Computed values

compound; space group; case; functional; remark; result; observed
Cl4 Cs2 In1 K1; Cm; -; SevenNet-0 (machine-learned potential); -; "G_Hill 3.62 GPa; Young's modulus (Voigt–Reuss–Hill average) 9.48 GPa; Poisson's ratio (Voigt–Reuss–Hill average) 0.310; polycrystalline longitudinal elastic wave velocity vl 2.102 km s⁻¹; S-wave velocity of the polycrystalline material 1.103 km s⁻¹; Debye temperature (elastic) 108.1 K"; -
Br1 F6 Li1; R3̄m; -; PET-MAD-S 1.6 (machine-learned potential); -; E_form -1.45 eV/atom; -
rhombohedral lanthanum iron oxide; R3̄c; uniaxially strained by +1% along [112̄0]; SevenNet-0 (machine-learned potential); -; V/N 12.6 Å3/atom; unstrained LaFeO3 (Pnma): volume 12.10 Å³/atom (50 K, diffraction)
Al6 As1 N2 P3; P3m1; -; DFT (PBEsol); -; minimum optical phonon frequency ω_min at the Γ point (imaginary modes negative) 47.51 cm^-1; -
Fe1 Ga1 O4; P2₁/c; in the RuGaO₄ lattice; DFT (PBEsol); -; magnetic moment per atom 0.50 Bohr magnetons per atom; -
C18H12N4; P-1; at 1.5 GPa; HSE06+D3; -; "distance from hydrogen to the furthest atom in its first coordination sphere 1.091 Å; change in cell volume -10.11 %"; -
Pb1 S3 Sn1; P4/mbm; -; DFT (PBEsol); -; E_form -0.28 eV/atom; -
Mg1 Pb3 Se4; P4̄3m; -; evGW0@r²SCAN; -; calculated Eg 1.45 eV; -
W2 Zr3; I4/mmm; -; DFT-LDA; -; V/N 18.6 Å3/atom; -
Ca1 Ga2 Rh3; P6/mmm; -; DFT-LDA; without LO-TO splitting; highest-frequency Γ mode without LO–TO splitting 309 cm^-1; -
Br6 Na2 Pd1; R3̄; -; PET-MAD-S 1.6+D3(BJ) (machine-learned potential); without LO-TO splitting; highest-frequency Γ mode without LO–TO splitting 255 cm^-1; -
Na2 P2 Th1; P3̄m1; -; HSEsol; -; "calculated minimum vertical band gap 2.179 eV; G_Hill 33.72 GPa; Young's modulus (Voigt–Reuss–Hill average) 83.08 GPa; C11 117.2 GPa; C12 34.88 GPa; C13 29.63 GPa"; -
B7Bi3As2Sb2; R3m; -; WC; -; calculated minimum vertical band gap 0.298 eV; -
Fe5 Pd2 Pt2; C2/m; -; DFT (PBEsol); -; magnetic moment per atom 1.69 Bohr magnetons per atom; -
Cu3 Ni1; Pmm2; -; HSE06 hybrid DFT; -; "density of states within about 0.2 eV of the Fermi energy 0.295 states/eV per atom; mean carrier speed at the Fermi energy 8.688 10⁵ m/s"; -
Ag₂Cr₂O₇ (disilver dichromate); C2/m; -; DFT (PBEsol); -; V/N 14.1 Å3/atom; Ag2Cr2O7 (P-1): volume 13.74 Å³/atom (diffraction)